First-principles data

Formula  Space group  Case  experimental value  Theory  Remark  Result
Ni2Co5Cu  Cmmm  -  -  HSE06  -  magnetic moment 1.35 μB/atom
Zr4HfAlN6  C2/m  -  -  LDA  -  density of states within about 0.4 eV of the Fermi level 0.278 states/eV per atom
YCuS2  P3m1  -  -  optB86b-vdW  -  electron effective mass 0.80 m_e
La2In2Ge2O  I4/mmm  -  -  PBEsol+SOC  -  density of states within about 0.2 eV of the Fermi level 0.535 states/eV per atom
C10H10I4N2Pt  C2/m  -  -  GW (G0W0@HSE06)  -  calculated smallest direct gap 2.480 eV
CoNi3Sn2  P-3m1  -3.6% biaxial (0001) strain at constant perpendicular cell length  -  r2SCAN  -  mean distance to the nearest neighbour 2.453 Å; shortest distance from Sn to its first shell of neighbours 2.375 Å; longest distance from Sn to its first shell of neighbours 2.768 Å
Mo4AuGeC2  P-6m2  -  -  r2SCAN+SOC  -  density of states within about 0.2 eV of the Fermi level 0.542 states/eV per atom
TiNiSn  F-43m  cell parameters taken from ZrNiSn  unstrained TiNiSn (F-43m): bulk modulus 124.9 GPa  PBEsol  -  bulk modulus 85 GPa
RuCo3Ni3  R3m  -  -  PBEsol  -  density of states within about 0.2 eV of the Fermi level 1.343 states/eV per atom; spin polarisation near the Fermi level -52.72 %; largest spin moment on one atom 1.714 μB
C16H6N4O4  P21  pressure: 6 GPa  C16H6N4O4 (P21) at ambient pressure: volume 10.83 Å³/atom (100 K, diffraction)  PET-OMAD-S+D3(BJ) (machine-learned potential)  -  volume 8.4 Å³/atom
Ta4Re3  I4/mmm  -  -  PET-OMat-S (machine-learned potential)  -  formation energy -0.40 eV/atom
ScHfGa4  F-43m  cell parameters taken from ScHfAl4  -  PBEsol  -  density of states within about 0.2 eV of the Fermi level 0.385 states/eV per atom
Ca4GeTe2S3  C2  -  -  HSE06  -  lattice constant a 13.25 Å; lattice constant b 6.063 Å; lattice constant c 9.377 Å; density 3.629 g/cm³; mean distance to the nearest neighbour 2.768 Å; β of the conventional cell 134.8 °
TiCo2Ga  Fm-3m  -  saturation moment per atom 0.2 μB (L2_1)  LDA  -  magnetic moment 0.00 μB/atom
SnZrO3  Amm2  +1% biaxial (010) strain at constant perpendicular cell length  -  GLLB-SC  -  electron effective mass 0.42 m_e
Ti3MoAl2  P-3m1  -  -  PBEsol  doubtful: the average over energy may be far from the value at the Fermi level itself, and can even change the other way  density of states within about 0.2 eV of the Fermi level 0.449 states/eV per atom